First-principles data

Crystal  Symmetry  System  Theory  Result  experimental value
PdS₂Br₆  P1̄  on the lattice of PdS2Cl6  r2SCAN+rVV10  theoretical energy gap 1.22 eV  -
Mg6Rh8ZnCd  Cmmm  -  r²SCAN  mean atomic volume 14.8 Å³ per atom  -
Ni₄MnY₂Sb₃  P4̄m2  -  MS1  theoretical energy gap 0.00 eV  -
W₂Ta₃V₂C₇  R3m  -  PBEsol+DMFT  largest long-lived d-shell local moment in the paramagnetic state 0.259 Bohr magnetons; largest instantaneous d-electron local moment 1.778 Bohr magnetons; quasiparticle mass enhancement 1.117  -
TaAu  Cmme  -  GGA-PBEsol  mean atomic volume 17.2 Å³ per atom  -
BiBa₂PO₂Te₃  Cm  -  r²SCAN  mass density 5.880 g/cm³; ⟨dNN⟩ 2.411 Å; lattice parameter along the a axis 14.48 Å; length of lattice vector b 4.298 Å; c-axis lattice parameter 10.05 Å; β angle of the conventional unit cell 122.9 °  -
Eu₄Sb₂O  I4/mmm  +1.6% biaxial strain in the (001) plane  GGA-PBEsol  mean atomic volume 27.4 Å³ per atom  -
SrSi2-type barium disilicide  -  -  DFT-LDA  E_f -0.43 eV atom⁻¹  BaSi2 (Pnma): formation enthalpy = -0.484 eV/atom (powder, Knudsen effusion vapour pressures)
PdPtSb₄  R3̄m  -  r²SCAN  DOS within ~0.4 eV of EF 0.326 states/eV per atom; energy per atom referenced to the P4/mmm atomic arrangement 1.331 meV per atom  -
C13H16Ru  P-1  at 8 GPa  HSE06+D3(BJ)  min. optical phonon freq. at Γ (imag. as negative) 72.25 cm⁻¹  -
Zr₄PSe₅  C2/m  -  PET-OMat-S (machine-learned potential)  E_f -1.38 eV atom⁻¹  -
Al₂NbZr₃C₂  P6̄m2  -  GGA-PBEsol  mean atomic volume 16.2 Å³ per atom  -